| compound | space group | case | method | result | expt. |
|---|---|---|---|---|---|
| ZrZnO3 | Pnma, no. 62 | - | rigid-ion Morse (force field) | bulk modulus 117 GPa | - |
| GaNbHf2 | P4/mmm, no. 123 | - | PBEsol | lowest optical phonon frequency at Γ (imaginary shown as negative) 102.7 cm⁻¹; ab-plane electron-phonon resistivity at 300 K 30.09 μΩ cm; phonon-induced electrical resistivity in the c direction at 300 K 98.39 μΩ cm; electron-phonon coupling parameter 0.806; 300 K electron mean free path 2.586 nm | - |
| AgAlO2 | Pna21 | +4.5% uniaxial strain along [001], other dimensions held | mBEEF | ΔE vs. the undeformed cell 14.56 meV/atom; σ_uniaxial (tensile > 0) 8.016 GPa | - |
| GaSe | P6_3/mmc, no. 194 | lattice parameters set to GaS values | PBE0 | calculated band-gap energy 2.39 eV | unstrained GaSe (P63/mmc): band gap = 2.0 eV |
| VHfS2Se2 | C2/m, no. 12 | - | r2SCAN+rVV10 | formation energy -1.30 eV per atom | - |
| ordered In0.5Ga0.5P0.5As0.5 | Pmm2, no. 25 | - | PET-OMAD-S (machine-learned potential) | G_VRH 32.09 GPa; Young's modulus (Voigt–Reuss–Hill average) 82.51 GPa; Voigt-Reuss-Hill Poisson ratio ν_VRH 0.285; Vickers hardness (empirical model) 4.846 GPa; polycrystalline longitudinal elastic wave velocity vl 4.613 km/s; S-wave velocity of the polycrystalline material 2.527 km/s | - |
| CaBePH | P3m1 | - | PBEsol | volume per atom 13.1 Å³/atom | - |
| VTl2F6 | Fm-3m, no. 225 | - | PBEsol | lattice parameter a 8.492 Å; volumetric mass density 6.222 g/cm^3; mean distance to the closest neighbouring atom 2.106 Å; shortest Tl–neighbor distance in the first coordination shell 3.015 Å; first-shell Tl bond distance (max.) 3.015 Å | - |